First-principles data

ScGaAl2N4 (P4mm) | r²SCAN | calculated band gap Eg 1.2 eV
monoclinic GaAlO3(110) surface (C2/m, monoclinic), thickness t = 5.8 Å | HSE06@PBE | calculated band gap Eg 4.8 eV [observed: GaAlO3 (alloy, R-3c): band gap 6.45 eV (film, XPS energy-loss onset)]
NbBiCl (P3m1, trigonal), sheet, N = 2 layers | r²SCAN | calculated band gap Eg 0.0 eV
Al2PN (P-4m2, tetragonal) | DFT-LDA | calculated band gap Eg 0.0 eV
SnSiO4(010) surface (Cmmm, orthorhombic), thickness t = 9.8 Å | HSE06@PBE | calculated band gap Eg 2.9 eV
Al2AsSb(11-20) surface (R3m, rhombohedral), thickness t = 4.2 Å | GGA-PBEsol | calculated band gap Eg 1.6 eV
YNbO4(001) surface (P2/c, monoclinic), thickness t = 10.6 Å | GGA-PBE | calculated band gap Eg 3.5 eV [observed: bulk YNbO4 (monoclinic fergusonite, C2/c): band gap 4.55 eV (powder, UV-vis diffuse reflectance)]
InGaSSe (R3m, rhombohedral), sheet, N = 2 layers | HSE03 | calculated band gap Eg 1.9 eV
AgMg3(0001) surface (P63/mmc, hexagonal), thickness t = 12.2 Å | GGA-PBEsol | calculated band gap Eg 0.0 eV [observed: bulk AgMg3 (phase not stated): band gap 0 eV (metallic, no gap)]
Li4AlTaO6 (Amm2), (010) surface, 15.5 Å film | HSE06@PBE | calculated band gap Eg 5.2 eV
tetradymite-type Sb2SeTe2, sheet, N = 2 layers | PBE+D3(BJ) | calculated band gap Eg 0.4 eV [observed: bulk Sb2SeTe2 (R-3m): band gap 0.34 eV (296 K, optical transmission)]
m-ZrO2(001) surface, thickness t = 10.4 Å | HSE06@PBE | calculated band gap Eg 5.5 eV [observed: bulk ZrO2 (P21/c): band gap 5.5 eV]